Calculated properties

Compound	Symmetry	System	Functional	Remark	Result	measured
cubic ZrO	-	-	TM	-	volume per atom 12.0 Å³/atom	volume = 12.33 Å³/atom (diffraction)
10H-SiC	P3m1	+1% biaxial strain in the (10-10) plane	LDA	-	calculated VBM–CBM gap 1.90 eV	unstrained SiC (P63mc): band gap = 3.33 eV (optical)
monoclinic Ba₂N₂Cl	C2/c	-	PET-OMAD-S (machine-learned potential)	-	volume per atom 22.8 Å³/atom	-
hexagonal Au₂Cu₃In	P-6m2	using the Au₂Ag₃In cell parameters	LDA	doubtful: a control may not isolate what it is meant to, or may not be quite as described	average DOS within approximately ±0.2 eV of the Fermi level 0.301 states/eV per atom	-
tetragonal Rh₃Sb	I4/mmm	-	r2SCAN+rVV10	-	volume per atom 15.0 Å³/atom	-
orthorhombic K₂PbSb₂	Ibam	-	optB86b-vdW	doubtful: it includes the strain energy of another functional's geometry	enthalpy of formation -0.23 eV per atom	-
delta-AuSn	-	uniaxial strain ∥ [11-20]: +0.5%	PBEsol	doubtful: the k-mesh, or the interpolation on it, may be too coarse; without LO-TO splitting	highest Γ-point phonon frequency 162 cm-1	-
hexagonal CsLiTe	P-6m2	-	PBEsol+D3(BJ)	-	enthalpy of formation -1.12 eV per atom	-
triclinic Sc₂InAuO₆	P-1	-	r2SCAN	doubtful	harmonic average of the effective mass of holes over crystal directions 3.418 m_e	-
monoclinic Rh₃Cu₆In₂Sn	C2/m	-	MACE-MPA-0 (machine-learned potential)	-	isotropic shear modulus μ (Hill approximation) 56.89 GPa; isotropic Young's modulus in the Voigt–Reuss–Hill (VRH) scheme 150.6 GPa; maximum zone-centre phonon frequency ω_max of the modelled cell 211.5 cm-1; RhCu₂In–RhCu₂Sn mixing energy (P4/mmm endmembers as reference) -4.973 meV/atom; Poisson's ratio νH in the Hill approximation 0.324; vL (polycrystal) 4.717 km/s	-
orthorhombic Hg₃Zn₂Te₅	Imm2	-	r2SCAN	-	volume per atom 32.5 Å³/atom	-
Al4PAs2Sb	R3m	-	LDA	-	harmonic average of the effective mass of holes over crystal directions 0.255 m_e	-
orthorhombic Ga₃AlP₃Sb	Amm2	-	r2SCAN+D3(BJ)	-	harmonic average of the effective mass of holes over crystal directions 0.230 m_e	-
tetragonal Be₂AgGaSe₄	I-42m	-	M06-2X	-	calculated VBM–CBM gap 5.38 eV	-
CaLa2TiO6	R-3	-	PBEsol	-	lowest optical phonon frequency at Γ (imaginary shown as negative) 56.16 cm-1	-
tetragonal Ru₂Ni	I4/mmm	-	SOGGA	without LO-TO splitting	highest Γ-point phonon frequency 262 cm-1	-